DFT results

* Ge3Si11 in I-4m2: PET-OMat-S (machine-learned potential) lowest zone-centre optic mode frequency (negative when imaginary) 70.60 cm^-1, directionally averaged lattice thermal conductivity κL at room temperature 46.81 W m-1 K-1, phonon thermal conductivity perpendicular to the c-axis at room temperature 58.21 W m-1 K-1, isotropic average of the lattice thermal conductivity tensor at room temperature in the absence of isotopic disorder 51.87 W m-1 K-1
* AlBAsSb in Pmm2: PBEsol+SOC DOS near EF (about ±0.2 eV) 0.061 states/eV per atom
* Y2CN2O2 in P-3m1, biaxial ε∥ = -1.5%, (0001) plane: DFT (PBEsol) lowest zone-centre optic mode frequency (negative when imaginary) 118.8 cm^-1, directionally averaged lattice thermal conductivity κL at room temperature 11.14 W m-1 K-1, phonon thermal conductivity perpendicular to the c-axis at room temperature 12.76 W m-1 K-1, lattice contribution to the c-axis thermal conductivity at room temperature 7.894 W m-1 K-1, isotropic average of the lattice thermal conductivity tensor at room temperature in the absence of isotopic disorder 11.14 W m-1 K-1
* pirquitasite (Ag2ZnSnS4) in I-4: DFT (r2SCAN) calculated band gap 0.96 eV
* BaSb2O6 in P4/mmm, biaxial ε∥ = -1%, (001) plane: vdW-DF-C09 volume 14.8 A^3/atom; vs lab value: unstrained BaSb2O6 (P-31m): volume = 15.59 Å³/atom (294 K, diffraction)
* Bi3SbS4F4 in Pm: HSE06+D3(BJ) calculated band gap 2.36 eV
* LuSbO4 in I4_1/a: hybrid DFT (HSE06) (remark: without LO-TO splitting) highest-frequency Γ mode without LO–TO splitting 753 cm^-1
* Sc4SiSe3 in I4/mmm, +2% uniaxial strain along [100]: r2SCAN-L DOS near EF (about ±0.2 eV) 0.447 states/eV per atom, strain energy per atom 4.353 meV per atom, uniaxial normal stress (compression negative) 3.451 GPa